Simulation summary

GGA-PBEsol run on alpha-PbO2-type tin dioxide, biaxially strained by +1% in the (010) plane finished: calculated smallest direct gap = 1.085 eV; vs experiment: SnO2 (Pbcn): band gap 3.74 eV (film, optical transmission)